Calculated properties

DFT-PBEsol run on Co₃Pd in C2/m, -0.75% (001) biaxial strain finished: largest Co–ligand distance in the first coordination shell = 2.674 angstrom
DFT-PBEsol run on Ag in R3̄m, at a pressure of 2 GPa finished: volume = 16.4 Å³ per atom [experimental value: Ag (Fm-3m) at ambient pressure: volume = 17.06 Å³/atom (diffraction)]
DFT-r2SCAN run on wurtzite CdS in P6₃mc finished: G_Hill = 16.87 GPa, modulus of elasticity (Hill average) = 46.29 GPa, second-order elastic constant C11 = 84.33 GPa, second-order elastic constant C12 = 51.90 GPa, second-order elastic constant C13 = 44.65 GPa [experimental value: shear modulus = 15 GPa, Young's modulus = 45 GPa, C11 = 83.1 GPa (wurtzite), C12 = 52.08 GPa (hexagonal, single crystal, 298 K), C13 = 47.5 GPa (hexagonal, single crystal, 298 K)]
DFT-PBE run on GaAl₂P₃ in Cm finished: crystal density = 2.873 g/cm³, ⟨d_NN⟩ = 2.383 angstrom, cell length a = 6.743 angstrom, lattice parameter b = 11.68 angstrom, c = 6.743 angstrom, β angle of the conventional unit cell = 109.5 °
DFT-PBEsol run on CaPd2As2 in I4/mmm finished: volume = 18.6 Å³ per atom
DFT-r2SCAN run on InAl₂As₃ in P3m1 finished: computed energy band gap = 1.38 eV
DFT-PBEsol run on cubic PbTiO₃ in Pm3̄m finished: ΔE_f = -2.38 eV/atom [experimental value: PbTiO3 (P4mm): formation enthalpy = -1191 kJ/mol, or -2.468 eV/atom (single crystal, 298 K, Knudsen effusion mass spectrometry with DSC heat capacities)]
DFT-r2SCAN run on SrMo₂Cr₂O₉ in I4/mmm finished: largest local spin magnetic moment μ_spin = 3.340 μB
HSE06@PBE run on Rb₂KAsF₆ in Fm3̄m, strained +0.75% in shear between [001] and [110] finished: computed minimum vertical band gap = 5.976 eV
DFT-PBEsol run on CaMg2Bi2 in P-3m1, +3% uniaxial strain along [0001], other dimensions held finished: lowest Γ-point phonon frequency excluding acoustic modes (imaginary reported as negative) = 54.84 cm^-1
DFT-PBE run on MgSiAs2 in Pna21 (remark: without LO-TO splitting) finished: top zone-centre optical mode = 388 cm^-1
DFT-PBEsol run on Ga₂AlPAs₂ in I4̄m2, ε_biax = -3.6% in the (100) plane, all other strains zero finished: CBM effective mass = 0.33 m_0